DFT results

- AgLiB$_2$O$_4$ (#82): HSE06+BSE binding energy of the lowest direct exciton 1.034 eV, energy of the lowest bright exciton 4.177 eV, refractive index at 589 nm with excitons 1.849
- Pb$_2$RuCaO$_6$ (#148): OFR2 volume 13.6 Å³ per atom
- beta-mercury sulfide, +0.5% uniaxial strain along [001]: HSE06 volume 26.1 Å³ per atom; vs expt.: unstrained HgS (F-43m): volume 25.05 Å³/atom (diffraction)
- ordered MgAs$_{0.5}$P$_{1.5}$ (#5): HSE06 formation energy -0.44 eV per atom
- Lu$_2$LaNO$_2$ (#164): r2SCAN formation energy -2.80 eV per atom
- NbAsP (#12): revTPSS (remark: doubtful: it includes the strain energy of another functional's geometry) formation energy -0.65 eV per atom
- Li2HgSiSe2Te2 (Fmm2), +3.6% shear strain between [010] and [100]: PBEsol+D3(BJ) lowest optical phonon at the zone centre (negative if imaginary) 17.36 cm⁻¹
- HgTi$_8$ (#139): PBEsol elastic constant C33 129.3 GPa, elastic constant C44 81.38 GPa, Poisson's ratio (Hill average) 0.350, longitudinal speed of sound in a polycrystal 5.180 km/s, transverse speed of sound in a polycrystal 2.490 km/s, elastic Debye temperature 324.7 K